First-principles data

We ran HISS on Y2CoIr2Rh (C2/m) and found that its atomic volume is 16.8 A^3/atom.
We ran vdW-DF3-opt1 on CdO₃Sn₂ (P2₁/m) and found that its atomic volume is 17.0 A^3/atom.
When Be₄FePb (F4̄3m) is calculated with BEEF-vdW, the atomic volume is 10.9 A^3/atom.
We ran HSE06+D3 on C₄H₄FN₃O (P2₁/c) (under 4 GPa) and found that its atomic volume is 8.0 A^3/atom. In the lab, C4H4FN3O (P21/c) at ambient pressure shows a volume of 9.46 Å³/atom (150 K, diffraction).
We ran rev-vdW-DF2 on carbon dioxide phase III (under 4 GPa) and found that its atomic volume is 11.5 A^3/atom. In the lab, CO2 (Pa-3) at ambient pressure shows a volume of 14.82 Å³/atom (150 K, diffraction).
When CdPb₂SnTe₄ (Cmmm) is calculated with GGA-PBEsol, the atomic volume is 31.1 A^3/atom.
We ran HSE03+SOC on Au₂CuSn₄ (R3̄m) and found that its atomic volume is 22.8 A^3/atom.
We ran SevenNet-l3i5 (machine-learned potential) on Al₄Pt₂Ti (R3̄m) and found that its atomic volume is 15.9 A^3/atom.
When Al₂O₇Ti₂ (C2/c) ([001] axis strained uniaxially by +2.25%) is calculated with PET-OMAD-S (machine-learned potential), the atomic volume is 12.3 A^3/atom.
We ran HSE on La6Mn2InGaS14 (P3) (no spin) and found that its atomic volume is 22.7 A^3/atom.
When PbPd₂Sc₂ (P4/mbm) is calculated with PET-OMAD-S (machine-learned potential), the atomic volume is 19.1 A^3/atom.
We ran PET-OMat-S (machine-learned potential) on Au₆Co (R3̄m) and found that its atomic volume is 17.1 A^3/atom.